We ran GGA-PBE on ZnCdSSe (Pm, monoclinic) (+2% strain along [010], no Poisson relaxation) and found that its m_e* is 0.10 m₀.

We ran GGA-PBE on Bi2PbSnO6 (Pmm2) and found that its m_e* is 0.54 m₀.

When GeSi2N4 (Cc) (-0.75% biaxial strain in the (001) plane) is calculated with GFN1-xTB (tight binding), the m_e* is 0.71 m₀.

When chalcopyrite CuGaS₂ is calculated with GGA-PBE, the m_e* is 0.11 m₀. When CuGaS2 (I-42d) is measured, the electron mass is 0.13 m_e (phase-shift-difference).

When Sr₂Bi₂O₄BrCl (Amm2, orthorhombic) is calculated with GGA-PBE, the m_e* is 0.64 m₀.

When monoclinic GaAlO₃ ([001]–[010] shear strain: +1.8%) is calculated with GGA-PBEsol, the m_e* is 0.32 m₀.

We ran r2SCAN meta-GGA on SnSi4Ge5 (I-4) (+1% uniaxial strain along [001], other dimensions held) and found that its m_e* is 0.26 m₀.

When YAlN2 (P3m1) is calculated with revPBE, the m_e* is 0.31 m₀.

We ran GGA-PBEsol on Sc₂InGaO₆ (Cm, monoclinic) ((001) biaxial strain, ε = -1.2%) and found that its m_e* is 0.47 m₀.

When Na₃F₂Cl (C2/m, monoclinic) is calculated with GGA-PBE, the m_e* is 0.50 m₀.

We ran PBE+D3 on Mg5S4Se (R3m) and found that its m_e* is 0.23 m₀.

We ran r2SCAN meta-GGA on Pb2SeTe (Pm) (-1.5% biaxial strain in the (010) plane) and found that its m_e* is 0.18 m₀.

We ran PBE+D3(BJ) on Sn3S4Se2 (P3m1) and found that its m_e* is 0.34 m₀.

We ran mBJ on zinc-blende GaSb (F-43m) and found that its m_e* is 0.03 m₀. When it is measured, the electron mass is 0.039 m_e.

When CdMgTe2 (P3m1) (-1.6% biaxial strain in the (0001) plane) is calculated with GLLB-SC, the m_e* is 0.15 m₀.

When SnZn₃Hf₄O₁₂ (Im-3, cubic) is calculated with GGA-PBEsol, the m_e* is 0.83 m₀.